Computed values

| Crystal | Symmetry | System | Method | Remark | Result | experiment |
|---|---|---|---|---|---|---|
| Zn2CdS3 | Cc | (010) facet, 17.6 Å thick film | PBEsol+D3(BJ) | - | ionisation energy 6.00 eV | - |
| Al2BaS2Se2 | Cccm | - | PBEsol0 | - | theoretical widest gap in the density of states around EF 5.001 eV; theoretical E_gap (HOMO-LUMO) 5.001 eV | - |
| Al4Cu4WTa3 | Cm | - | optB88-vdW | doubtful: it includes the strain energy of another functional's geometry | formation energy from the elements -0.18 eV per atom | - |
| Ni5Mn | Cmmm | (100) facet, 3.5 Å thick film | HSE06 | - | work function 4.27 eV | - |
| CrSrBaO4 | P21/m | (110) facet, 8.0 Å thick film | HSE06 | - | theoretical energy band gap 2.77 eV | - |
| Mo2NbSe4Te2 | - | tungsten-on-molybdenum substitution (W_Mo) (next to 6 Se) in a sheet, 1/6 substitution | AM05 | doubtful: it includes the strain energy of another functional's geometry | substitutional energy 0.52 eV | - |
| AgHf | P4/nmm | (001) facet, 19.6 Å thick film | HSE06 | doubtful: it includes the strain energy of another functional's geometry | E_surf 2.93 J/m^2 | - |
| MgFe4Rh5 | P4/mmm | (110) surface, 4.2 Å film | PBEsol | - | DOS within ~0.2 eV of EF 0.865 states/eV per atom; spin polarization P close to the Fermi level -16.73 %; largest atomic spin magnetic moment 3.232 Bohr magnetons | - |
| Pd2Te2SeS | - | boron-on-selenium substitution (B_Se) in a sheet, 1/4 substitution | r2SCAN | doubtful: it includes the strain energy of another functional's geometry | substitutional energy 2.67 eV | - |
| γ-Ti3O5 | C2/c | lithium-on-titanium substitution (Li_Ti) (site 2 of 2), 1/12 substitution | LDA | doubtful: it includes the strain energy of another functional's geometry | substitutional energy 0.39 eV | - |
| ordered AlP0.8Sb0.2 | I-4 | (100) facet, 4.4 Å thick film | rev-vdW-DF2 | - | ionisation energy 5.24 eV | - |
| MoHfO4 | Cmmm | neutral molybdenum vacancy defect (Vac_Mo), simulation box of 24 atoms | TM | - | DOS within ~0.4 eV of EF 0.183 states/eV per atom; net spin magnetisation per cell 2 Bohr magnetons; largest atomic spin magnetic moment 1.487 Bohr magnetons | - |
| Al2CaO4 | P21/m | titanium-on-calcium substitution (Ti_Ca), 1/4 substitution | r2SCANh | - | theoretical E_gap (HOMO-LUMO) 3.109 eV; net spin magnetisation per cell 2 Bohr magnetons; largest atomic spin magnetic moment 1.550 Bohr magnetons | - |
| TaTiHf2N | P4/mmm | neutral titanium antisite on the tantalum site (Ti_Ta), simulation box of 30 atoms | vdW-DF3-opt1 | - | DOS within ~0.4 eV of EF 0.808 states/eV per atom | - |
| Zn2GeTe4 | I-42m | - | r2SCAN | - | lattice parameter a 6.120 Å; cell length c 11.59 Å | - |
| Ta2MnF12 | P-1 | - | SOGGA | doubtful: it includes the strain energy of another functional's geometry | formation energy from the elements -3.00 eV per atom | - |
| Al5NiPdCa | Imm2 | neutral calcium vacancy defect (Vac_Ca), supercell size: 32 atoms, reference: pure elements | HSE06 | doubtful: it includes the strain energy of another functional's geometry | defect formation energy 3.59 eV | - |
| TaPt2 | Pnma | - | r2SCAN | - | volume per atom 15.9 Å^3/atom | TaPt2 (Cmcm): volume = 15.90 Å³/atom (diffraction) |
| V6RhSi | Pm-3 | As substituting for Si, 1 in 4 | HSE06 | - | substitutional energy 0.19 eV | - |
| Sn3Pt12Cr | P4/mmm | iridium-on-platinum substitution (Ir_Pt) (site 2 of 5), 1/24 substitution | PBEsol+DMFT | - | largest long-lived d-shell local moment in the paramagnetic state 3.778 Bohr magnetons; largest unscreened (instantaneous) d-shell local moment 3.958 Bohr magnetons | - |
| α-OsP4 | P21/c | cobalt-on-osmium substitution (Co_Os), 1/6 substitution | PBEsol | doubtful | net spin magnetisation per cell 0.417 Bohr magnetons; largest atomic spin magnetic moment 0.201 Bohr magnetons | - |
| ordered Ge0.6875Si0.3125 | Cm | - | HSE06 | - | theoretical widest gap in the density of states around EF 0.989 eV; theoretical E_gap (HOMO-LUMO) 0.989 eV | - |
| Ge2As2Te5 | P-3m1 | niobium-on-arsenic substitution (Nb_As), 1/8 substitution | r2SCAN+rVV10 | - | lattice parameter a 4.121 Å; cell length c 16.82 Å; doped-site bond distance d_avg, averaged over the 6 nearest neighbours 2.849 Å; volumetric strain based on volume per atom 0.027 % | - |
| AlIn8 | - | (100)-oriented slab, approx. thickness 10 Å, Pb instead of the outermost In | GAM | doubtful | DOS within ~0.2 eV of EF 0.548 states/eV per atom | - |
| NiV2Si2 | C2/m | (001) facet, 22.8 Å thick film | HSE03 | - | work function 4.21 eV | - |
| Cr6ZrGe6 | P6/mmm | (10-11) facet, 7.6 Å thick film | r2SCAN | doubtful | E_surf 1.30 J/m^2 | - |
| In2Te4S | C2/m | - | PET-MAD-S 1.6+D3(BJ) (machine-learned potential) | doubtful: the cell and its end members may not have kept one structure | E_mix (ref. In2Te5 and In2S5, both C2/m) 112.0 meV/atom | - |
| Al2Ag2Co | R3m | (11-20) facet, 8.4 Å thick film | r2SCAN | - | work function 4.34 eV | - |
| Hf2TiWCrN5 | Imm2 | - | v2-sregTM | - | total magnetic moment per atom 0.18 μ_B/atom | - |
| HfCdF6 | - | (001)-oriented slab, approx. thickness 8 Å, Br instead of the outermost F | HSE12s | - | theoretical direct band gap 4.708 eV | - |
| galena (PbS) | Fm-3m | W substituting for Pb, 1 in 16 | r2SCAN+rVV10 | doubtful: the moment doesn't fit the electron count, so bands are partly filled on this k-mesh | net spin magnetisation per cell 3.335 Bohr magnetons; largest atomic spin magnetic moment 2.018 Bohr magnetons | - |
| PtRh4 | I4/m | (001) facet, 7.6 Å thick film | HSE06 | doubtful: it includes the strain energy of another functional's geometry | E_surf 2.62 J/m^2 | - |